DFT results

[PBEsol] ScMnRhPt (F-43m) (remark: without LO-TO splitting): highest zone-center phonon = 254 cm⁻¹
[PBEsol] ordered GaAs0.8Sb0.2 (Imm2) (remark: without LO-TO splitting): highest zone-center phonon = 260 cm⁻¹
[PBEsol] MgInAlO4 (Imma) (remark: without LO-TO splitting): highest zone-center phonon = 648 cm⁻¹
[vdW-DF3-opt1] Nb3W2V (P4/mmm) (remark: without LO-TO splitting): highest zone-center phonon = 255 cm⁻¹
[r2SCAN] Ba3SiO (Imma), under an applied pressure of 3 GPa (remark: without LO-TO splitting): highest zone-center phonon = 341 cm⁻¹
[PET-OMat-S (machine-learned potential)] Cd2Hg3S3Se2 (Imm2), -1.2% biaxial strain in the (001) plane (remark: without LO-TO splitting): highest zone-center phonon = 252 cm⁻¹
[LDA] TiSe (P-6m2), constrained to the TiS lattice (remark: without LO-TO splitting): highest zone-center phonon = 380 cm⁻¹
[PBEsol] half-Heusler HfPtGe, +3.6% uniaxial strain parallel to [001] (remark: without LO-TO splitting): highest zone-center phonon = 185 cm⁻¹
[r2SCAN] Ti5Te (Cmmm), at 4 GPa (remark: without LO-TO splitting): highest zone-center phonon = 290 cm⁻¹
[MACE-MPA-0 (machine-learned potential)] TaNb2Sb3 (Imm2), under an applied pressure of 1.5 GPa (remark: without LO-TO splitting): highest zone-center phonon = 218 cm⁻¹
[PBEsol] Ti3Ru4Ir (R-3m) (remark: without LO-TO splitting): highest zone-center phonon = 303 cm⁻¹
[rVV10] Sr2H4SeS3 (Cm), -1% uniaxial strain along [001] (remark: without LO-TO splitting): highest zone-center phonon = 2575 cm⁻¹
[PBEsol] TiS (P6_3/mmc), -1.2% uniaxial strain parallel to [1-100] (remark: without LO-TO splitting): highest zone-center phonon = 363 cm⁻¹
[SevenNet-0 (machine-learned potential)] CsLiSnF6 (P312) (remark: without LO-TO splitting): highest zone-center phonon = 519 cm⁻¹
[r2SCAN] zinc blende GaN, +4.5% [110]/[001] shear strain (remark: without LO-TO splitting): highest zone-center phonon = 560 cm⁻¹; vs experiment: unstrained GaN (F-43m): highest zone-centre phonon 552 cm⁻¹
[r2SCAN] IrRhPt10 (C2/m) (remark: without LO-TO splitting): highest zone-center phonon = 204 cm⁻¹